| compound | space group | case | functional | remark | result | measured |
|---|---|---|---|---|---|---|
| orthorhombic CuGeO3 | Pmma | Co substituting for Ge, 1 in 6 | r2SCAN | not the ground state; doubtful: the moment doesn't fit the electron count, so bands are partly filled on this k-mesh | theoretical largest spacing between adjacent energy levels near the Fermi level 0.267 eV; theoretical E_gap (HOMO-LUMO) 0.000 eV | undoped CuGeO3 (orthorhombic chain germanate, Pmma): band gap 3.5 eV (optical absorption) |
| D022 NbAl3 | I4/mmm | In atom occupying an Al lattice site (InAl) (site 2 of 2), 3.7% In doping | r2SCAN | - | electronic DOS in a window of about ±0.4 eV centered on the Fermi energy 0.163 states/eV per atom | - |
| InHf2Zr3N4 | C2/m | - | optB88-vdW | doubtful: it includes the strain energy of another functional's geometry | formation energy per atom -1.16 eV per atom | - |
| Ba5Ca | - | slab model of the (10-10) surface, ~13 Å slab cut parallel to {11-20} of the hexagonal parent structure, with Sr occupying the outermost Ba sites | PBEsol | - | theoretical band gap 0.00 eV | - |
| Cu3AlTe4 | P-43m | Ga atom occupying an Al lattice site (GaAl), 1 of 4 replaced | LDA | doubtful: it includes the strain energy of another functional's geometry | substitution energy E_sub 0.64 eV | - |
| Hf4MoPd(110) surface | P4/mmm | 9.4 Å slab | PBEsol | - | specific surface energy 1.95 J m-2 | - |
| RuPN | Pmn21 | - | OFR2 | - | mean atomic volume 11.4 A^3/atom | - |
| PbCdBr2I2 | C2/m | - | HSE06+D3(BJ) | - | theoretical band gap 3.36 eV | - |